{"compound": "Nb2VNi", "space_group": "Ama2", "system": "-1.6% uniaxial strain along [010]", "method": "HSE06", "atomic volume [Å³ per atom]": 15}
{"compound": "HfPd7", "space_group": "Fm-3m", "system": "at 4.5 GPa", "method": "GFN1-xTB (tight binding)", "atomic volume [Å³ per atom]": 16}
{"compound": "Mg6SnO8", "space_group": "#225", "system": "+0.75% (001) biaxial strain", "method": "MACE-MPA-0 (machine-learned potential)", "atomic volume [Å³ per atom]": 11}
{"compound": "hexalithium uranate", "space_group": "#166", "method": "r²SCAN+D4", "atomic volume [Å³ per atom]": 11, "measured": "volume 11.35 Å³/atom (diffraction)"}